B3 zinc(II) oxide, -1.6% uniaxial strain along [110] by CHGNet 0.3.0 (machine-learned potential) -> lowest optical phonon at the zone centre (negative if imaginary) 333.0 cm⁻¹
L10 VPt, +1% biaxial strain in the (001) plane by PBEsol -> lowest optical phonon at the zone centre (negative if imaginary) 172.3 cm⁻¹
Sn4Si3C [P3m1, No. 156], +0.75% biaxial strain in the (0001) plane by HSE06 -> lowest optical phonon at the zone centre (negative if imaginary) 48.27 cm⁻¹
27R-carborundum, -0.8% biaxial strain in the (0001) plane by PBEsol -> lowest optical phonon at the zone centre (negative if imaginary) 98.24 cm⁻¹, mean electronic relative permittivity 7.160, long-wavelength refractive index (mean over directions) 2.676, birefringence (extraordinary less ordinary index) 0.068 [lab value: unstrained SiC (6-layer polytype, P63mc): size of the birefringence 0.043 (at 589 nm, Thibault's sodium-light value); unstrained SiC (hexagonal, P63mc): refractive index 2.68 (single crystal, at 495.9 nm, 298 K); unstrained SiC (phase not stated): electronic permittivity 6.52 (300 K)]
HfTaGaC [P-3m1, No. 164], +1% biaxial strain in the (11-20) plane, other dimensions held by PET-MAD-S 1.6 (machine-learned potential) -> lowest optical phonon at the zone centre (negative if imaginary) 57.18 cm⁻¹
niobium(II) oxide [Pm-3m, No. 221], +2% biaxial strain in the (110) plane by PBEsol -> lowest optical phonon at the zone centre (negative if imaginary) 138.9 cm⁻¹
CaAgZn2 [R-3m, No. 166] by PBEsol -> lowest optical phonon at the zone centre (negative if imaginary) 50.45 cm⁻¹, resistivity from phonons at 300 K (in the basal plane) 13.36 μΩ cm, resistivity from phonons at 300 K (along c) 29.47 μΩ cm, electron-phonon coupling constant λ 0.575, electrons' mean free path at 300 K 7.120 nm
V5Ga [Cmmm, No. 65] by PET-OMat-S (machine-learned potential) -> lowest optical phonon at the zone centre (negative if imaginary) 123.8 cm⁻¹
YAgSe2 [C2/m, No. 12], +1% biaxial strain in the (010) plane by PBEsol -> lowest optical phonon at the zone centre (negative if imaginary) 52.17 cm⁻¹, mean electronic relative permittivity 8.553, long-wavelength refractive index (mean over directions) 2.925
ordered InP0.75Sb0.25 [R3m, No. 160], on the lattice of In4As3Sb by GFN1-xTB (tight binding) -> lowest optical phonon at the zone centre (negative if imaginary) 18.50 cm⁻¹
LuTaSe4 [P2/c, No. 13], -2% uniaxial strain along [010] by PET-OMat-S (machine-learned potential) -> lowest optical phonon at the zone centre (negative if imaginary) 44.02 cm⁻¹
ordered In0.75Ga0.25As0.75P0.25 [R3m, No. 160] by r2SCAN -> lowest optical phonon at the zone centre (negative if imaginary) 38.38 cm⁻¹, mean lattice thermal conductivity at 300 K 14.76 W/(m K), lattice thermal conductivity across the c axis at 300 K 15.10 W/(m K), mean lattice thermal conductivity at 300 K with a single isotope of each element 14.81 W/(m K)
MgIn2 [C2/c, No. 15] by r2SCAN (remark: doubtful) -> lowest optical phonon at the zone centre (negative if imaginary) 26.70 cm⁻¹
Pd3S2 [R32, No. 155] by HSE06 -> lowest optical phonon at the zone centre (negative if imaginary) 112.7 cm⁻¹
BiInSb2S6 [Cm, No. 8], at 4 GPa by PET-OMat-S+D3(BJ) (machine-learned potential) -> lowest optical phonon at the zone centre (negative if imaginary) 50.18 cm⁻¹
In4PAsSb2 [Pmm2] by PBEsol -> lowest optical phonon at the zone centre (negative if imaginary) 33.18 cm⁻¹, mean lattice thermal conductivity at 300 K 8.038 W/(m K), mean lattice thermal conductivity at 300 K with a single isotope of each element 8.063 W/(m K)